GFN1-xTB (tight binding) predicts that Ga2AlP3 (Imm2, #44) has a volume of 22.1 Å³ per atom.
MACE-MPA-0 (machine-learned potential) gives In3Sn (Cm) (remark: doubtful: it relaxed to a cell whose proportions differ from the given one's by over 8%) a bulk modulus of 31 GPa.
GGA-PBE gives rhombohedral elemental antimony (R-3m, #166) (under an applied pressure of 1.5 GPa) (remark: doubtful: the k-mesh, or the interpolation on it, may be too coarse) a resistivity times mean free path, ρλ (along c) of 91.19 10⁻¹⁶ Ω m².
GGA-PBE gives Sn5S7Se3 (P3m1, #156) (P3m1 ordering, 20% unlike pairs) (remark: doubtful: it includes the strain energy of another functional's geometry) an energy relative to the P3m1 order with 30% unlike pairs of 0.313 meV/atom.
PET-OMat-S (machine-learned potential) predicts that Cd2PCl (R3m, #160) has a volume of 29.5 Å³ per atom.
PBE+D3 gives copper thiogallate (P3m1, #156) ((0001) biaxial strain, ε = -1%) a calculated band gap of 0.00 eV. Experimentally, unstrained CuGaS2 (chalcopyrite, I-42d) has a band gap of 2.43 eV.
GGA-PBE predicts that Sn3GeO8 (Pmmm, #47) has a calculated band gap of 0.45 eV.
r²SCAN predicts that RbNiRe2O8 (P-3, #147) has a largest spin moment on one atom of 1.430 μB.
PET-MAD-S 1.6 (machine-learned potential) gives CuBiN2 (I-42d) a formation energy of 0.83 eV per atom.
GGA-PBEsol gives HfSiS (P4/nmm) (at 6 GPa) a lattice constant a of 3.458 Å, a lattice constant c of 7.819 Å, a density of 8.476 g/cm³, a mean distance to the nearest neighbour of 2.546 Å and a mean distance from the Hf site to its 9 nearest neighbours of 2.670 Å. Experiment gives HfSiS (tetragonal PbFCl type, P4/nmm) at ambient pressure a = 3.52, c = 8 Å.
r2SCAN+D3(BJ) predicts that a freestanding sheet of SnCdSe2 (uniaxial strain εxx = +0.75%, x ∥ shortest lattice vector) has a hole mass (harmonic mean over directions) of 0.680 m_e, an energy relative to the unstrained cell of 0.256 meV/atom and a uniaxial stress, positive in tension of 0.224 N/m.
GGA-PBE predicts that Mg2HgZnO4 (P4mm, #99) has a density of 6.666 g/cm³, a mean distance to the nearest neighbour of 2.077 Å, a lattice constant a of 3.011 Å, a lattice constant c of 10.40 Å and a mean distance from the Hg site to its 6 nearest neighbours of 2.460 Å.
GGA-PBE predicts that monoclinic CoGe (C2/m) (+1.5% biaxial strain in the (001) plane) has a lattice constant a of 11.91 Å, a lattice constant b of 3.818 Å, a lattice constant c of 4.890 Å, a density of 7.973 g/cm³, a mean distance to the nearest neighbour of 2.413 Å and a shortest distance from Ge to its first shell of neighbours of 2.401 Å. Measurements on CoGe (C2/m) find a = 11.65, b = 3.807, c = 4.945 Å (on the paper's own axes). Measurements on unstrained CoGe (Ni3Sn4 type, C2/m) find a density of 8.24 g/cm³ (pycnometric).
r²SCAN predicts that niobium monophosphide (P63/mmc, #194) (wurtzite starting geometry) has a density of states within about 0.2 eV of the Fermi level of 0.485 states/eV per atom and a mean Fermi velocity of 4.528 10⁵ m/s.
r²SCAN predicts that GeSiO4 (C2, #5) (C2 ordering, 12% unlike pairs) (remark: doubtful: it includes the strain energy of another functional's geometry) has a formation energy of -2.30 eV per atom.
GLLB-SC gives CdZnTe2 (Cm) (-1.5% biaxial strain in the (001) plane) a hole mass (harmonic mean over directions) of 0.229 m_e.
r²SCAN gives LaPd2Ge2 (I4/mmm, #139) ([001] axis strained uniaxially by -4.5%) a mean transverse strain of 1.876 %.
PBE+D3(BJ) gives NiSbTe4 (P2/m, #10) ((010) biaxial strain, ε = -1.6%) a lattice constant a of 5.174 Å, a lattice constant b of 4.046 Å, a lattice constant c of 7.288 Å, a density of 7.527 g/cm³, a mean distance to the nearest neighbour of 2.685 Å and a shortest distance from Sb to its first shell of neighbours of 2.968 Å.
LDA predicts that GaInSb2 (P3m1) (remark: without LO-TO splitting) has a highest zone-center phonon frequency of 213 cm⁻¹.
GGA-PBEsol gives Nb3VC2N2 (Cm, #8) ([001] axis strained uniaxially by +1%) a density of states within about 0.2 eV of the Fermi level of 0.564 states/eV per atom, an energy relative to the unstrained cell of 1.141 meV/atom and a uniaxial stress, positive in tension of 3.668 GPa.
GGA-PBEsol predicts that cubic strontium hafnium oxide (Pm-3m, #221) has a calculated smallest direct gap of 3.970 eV. When SrHfO3 (Pnma) is measured, the band gap is 6.1 eV (film, spectroscopic ellipsometry).
GGA-PBEsol gives Ga2AlP2Sb (Imm2, #44) ((001) biaxial strain, ε = -2.25%) a calculated smallest direct gap of 0.743 eV.
LDA gives Sn3SiGe4 (P-43m, #215) a formation energy of 0.05 eV per atom.
r²SCAN predicts that Mg3ZnS4 (P3m1, #156) has a volume of 21.8 Å³ per atom.